DFT results

Compound	Symmetry	Case	Method	Remark	Mean atomic volume [Å³ per atom]	measured
Ta5Sb	P-62m	-	MS-B86bl	-	18	-
nickel palladium tin oxide (NiPdSn2O8)	Imm2, No. 44	-	PBEsol	-	11	-
indium	Pa-3, No. 205	-	LDA	-	25	In (I4/mmm): volume 26.14 Å³/atom (diffraction)
L10 NiPd	P4/mmm, No. 123	-	LDA	-	12	-
intermetallic Fe7Ni	Pmmm, No. 47	ε_biax = -1% in the (100) plane	PBEsol	-	11	-
intermetallic LaPd2Al2	P4/nmm, No. 129	-	r2SCAN	-	20	-
PbZn3Se3Te	Imm2, No. 44	-	PBEsol	-	26	-
thallium manganese chloride (Tl3MnCl5)	I4/mcm, No. 140	-	HISS	-	29	-
AgCu2Cl4	P-42m	-	AM05	-	23	-
GaSn	P-6m2	-	PBEsol	-	23	-
MnPdP	P-62m	-	HSE06	not the ground state	15	-
intermetallic Ti2Mo8AlNi	P-1, No. 2	-	HSE06	-	15	-
NbMoWReSe8	Pmm2, No. 25	-	rVV10	-	21	-
intermetallic MgRh4ZnGa2	P4/mmm, No. 123	P4/mmm configuration, 100% heteroatomic pairs	PBEsol	-	13	-
MoSi2-type Ti2Pd	I4/mmm, No. 139	-	PBEsol	-	16	volume 16.00 Å³/atom (diffraction)
Pt2Au3	I4/mmm	-	MACE-MPA-0 (machine-learned potential)	-	17	-
Ti12AlSi5C6	P-62m	-	PBEsol	-	13	-
CaZrSiGeO7	P1, No. 1	-	SG4	-	13	-
copper silver antimonide (CuAg6Sb2)	P-62m, No. 189	-	SG4	-	19	-
Ni3Sn2Sb	P4/mmm	-	r2SCAN	-	16	-
molybdenum tungsten silicide (Mo3W3Si2)	R32, No. 155	ε_biax = -1% in the (0001) plane	r2SCAN	-	15	-
epsilon-bismuth(III) oxide	-	ε_biax = -3.6% in the (001) plane	r2SCAN	-	17	unstrained Bi2O3 (Pccn): volume 17.62 Å³/atom (293 K, diffraction)
calcium indium vanadium fluoride (CaInVF6)	P312, No. 149	-	SevenNet-l3i5 (machine-learned potential)	-	19	-
Ta2Ru5Co	P4/mmm	+1.5% biaxial strain in the (100) plane	r2SCAN	-	14	-